* CuS (#186), biaxial ε_∥ = -1.2%, (0001) plane: r2SCAN density of electronic states g(E) within roughly 0.4 eV on either side of the Fermi level 0.751 states/eV per atom, strain energy 2.074 meV/atom, direction-averaged in-plane stress σ_ip (positive for tension) -1.509 GPa
* Ti3Ta2NbW3Al3 (#35): HSE06 density of electronic states g(E) within roughly 0.4 eV on either side of the Fermi level 0.391 states/eV per atom, ΔH_mix relative to TiNbWAl (P4mm) and TiTaWAl (P4mm) 0.133 meV/atom
* WOF3 (#63): LDA density of electronic states g(E) within roughly 0.4 eV on either side of the Fermi level 0.579 states/eV per atom
* Ti2Co3NiAl6 (#107), P = 3 GPa: PBEsol density of electronic states g(E) within roughly 0.4 eV on either side of the Fermi level 0.623 states/eV per atom
* CuBi2CrO6 (#12): PBEsol+SOC density of electronic states g(E) within roughly 0.4 eV on either side of the Fermi level 0.432 states/eV per atom, maximum atom-resolved spin moment 1.944 μB, maximum absolute site-resolved orbital moment m_orb 0.036 μB
* Ir5Ni (#123): PBEsol+SOC density of electronic states g(E) within roughly 0.4 eV on either side of the Fermi level 1.122 states/eV per atom
* Nb6CuAg3 (Amm2): r2SCAN density of electronic states g(E) within roughly 0.4 eV on either side of the Fermi level 0.598 states/eV per atom, highest zone-center phonon frequency of the computed cell 246.5 cm⁻¹, ΔH_mix relative to Nb3Cu2 (I4/mmm) and Nb3Ag2 (I4/mmm) 16.66 meV/atom
* HgB2Si8N8 (#164): optPBE-vdW density of electronic states g(E) within roughly 0.4 eV on either side of the Fermi level 0.466 states/eV per atom
* δ-YH2 (Fm-3m): r2SCAN+SOC density of electronic states g(E) within roughly 0.4 eV on either side of the Fermi level 0.215 states/eV per atom, Drude plasma energy ħω_p averaged over directions 4.741 eV, direction-averaged resistivity scaling figure of merit (ρ_0λ) 15.10 10⁻¹⁶ Ω m² [observed: YH2 (Fm-3m): plasma energy = 4.45 eV (film, ellipsometry)]
* alpha-Ti (#194): WC density of electronic states g(E) within roughly 0.4 eV on either side of the Fermi level 1.288 states/eV per atom
* PtAlGe (#216): PBEsol (remark: doubtful) density of electronic states g(E) within roughly 0.4 eV on either side of the Fermi level 0.316 states/eV per atom
* Ca3Cd2Al (#123): PBEsol density of electronic states g(E) within roughly 0.4 eV on either side of the Fermi level 0.579 states/eV per atom, highest zone-center phonon frequency of the computed cell 216.4 cm⁻¹
* hcp Co (#194): HSE06 (remark: doubtful: it relaxed to a cell whose proportions differ from the given one's by over 8%) density of electronic states g(E) within roughly 0.4 eV on either side of the Fermi level 0.639 states/eV per atom, spin polarisation near the Fermi level -64.94 %, maximum atom-resolved spin moment 2.185 μB [observed: ordered moment = 1.71 μB (powder, for Co)]
* MgMnSi (P4/nmm): PBEsol+SOC density of electronic states g(E) within roughly 0.4 eV on either side of the Fermi level 0.561 states/eV per atom, maximum atom-resolved spin moment 1.950 μB, maximum absolute site-resolved orbital moment m_orb 0.024 μB
* CrRh4CuGa2 (#123), P = 10 GPa: r2SCAN+rVV10 density of electronic states g(E) within roughly 0.4 eV on either side of the Fermi level 0.448 states/eV per atom, maximum atom-resolved spin moment 2.568 μB
* Ta2NbN3 (#46): PBEsol density of electronic states g(E) within roughly 0.4 eV on either side of the Fermi level 0.126 states/eV per atom, VRH shear modulus G 188.9 GPa, E_Hill 473.2 GPa, ν_H 0.253, aggregate compressional wave velocity V_P 6.829 km s⁻¹, aggregate shear-wave velocity V_S 3.929 km s⁻¹
* In4AuSb2As3 (#44): PBEsol density of electronic states g(E) within roughly 0.4 eV on either side of the Fermi level 0.405 states/eV per atom, VRH shear modulus G 7.36 GPa, E_Hill 21.11 GPa, highest zone-center phonon frequency of the computed cell 221.6 cm⁻¹, ΔH_mix relative to In4AuSb5 (Imm2) and In4AuAs5 (Imm2) 1.944 meV/atom, ν_H 0.433
* MnGa4 (#229), biaxial ε_∥ = +2%, (111) plane: PBEsol density of electronic states g(E) within roughly 0.4 eV on either side of the Fermi level 0.411 states/eV per atom, highest zone-center phonon frequency of the computed cell 354.2 cm⁻¹, maximum atom-resolved spin moment 1.128 μB, strain energy 8.793 meV/atom, direction-averaged in-plane stress σ_ip (positive for tension) 4.115 GPa [observed: MnGa4 (Im-3m): ordered moment = 0.8 μB (for Mn, at 1.5 K, by neutron powder diffraction, on a polycrystal)]
* Pd2AgGa (#123): r2SCAN density of electronic states g(E) within roughly 0.4 eV on either side of the Fermi level 0.283 states/eV per atom, highest zone-center phonon frequency of the computed cell 220.4 cm⁻¹
* Y3ScC2 (#166): SCAN density of electronic states g(E) within roughly 0.4 eV on either side of the Fermi level 0.704 states/eV per atom
* Sn2Ge3Se6 (C2): HSE03 density of electronic states g(E) within roughly 0.4 eV on either side of the Fermi level 0.161 states/eV per atom
* Cu2SnSeTe2 (Cmc21), on the lattice of Cu2GeSeTe2: r2SCAN density of electronic states g(E) within roughly 0.4 eV on either side of the Fermi level 0.190 states/eV per atom
* La6InAgZn4 (#139), +1.2% [001] uniaxial strain: r2SCAN density of electronic states g(E) within roughly 0.4 eV on either side of the Fermi level 0.920 states/eV per atom, strain energy 0.438 meV/atom, tension-positive uniaxial stress 0.401 GPa
* HfMo3S5Te3 (#156): HSE06+D3(BJ) density of electronic states g(E) within roughly 0.4 eV on either side of the Fermi level 0.140 states/eV per atom, spin polarisation near the Fermi level 19.46 %, VRH shear modulus G 41.01 GPa, E_Hill 102.2 GPa, elastic tensor component C11 175.8 GPa, elastic tensor component C12 72.18 GPa